Calculated properties

* GaInO3 in R3m, no. 160: r²SCAN volume 11.5 Å³/atom [experiment: GaInO3 (P63/mmc): volume = 11.42 Å³/atom (diffraction)]
* AgTa in P4/nmm, no. 129: PET-MAD-S 1.6 (machine-learned potential) volume 17.6 Å³/atom
* BiAu3Ag2 in R32, no. 155: GGA-PBE volume 20.2 Å³/atom
* Zr2TiSe6 in C2/m: r2SCAN+D3(BJ) volume 24.3 Å³/atom
* RbKCs2S6 in Cm, no. 8: PET-MAD-S 1.6 (machine-learned potential) volume 31.7 Å³/atom
* In2SbP in P3m1, no. 156: r2SCAN+rVV10 volume 29.9 Å³/atom
* vacancy-ordered double perovskite cesium chlorostannate in Fm-3m, no. 225: PET-MAD-S 1.6+D3(BJ) (machine-learned potential) volume 30.6 Å³/atom [experiment: volume = 30.78 Å³/atom (diffraction)]
* AgTe3 in Im-3m, no. 229: r²SCAN volume 28.5 Å³/atom [experiment: AgTe3 (R3m): volume = 28.44 Å³/atom (diffraction)]
* GaInPAs in Pmc2_1, no. 26: LDA volume 23.6 Å³/atom
* ZrRbCsF6 in P3m1, no. 156: r²SCAN volume 18.4 Å³/atom
* TiZrN in Pmn2_1, no. 31: PET-OMat-S (machine-learned potential) volume 14.3 Å³/atom
* ZnMgO2 in Pmn2_1, no. 31: MACE-MPA-0 (machine-learned potential) volume 12.8 Å³/atom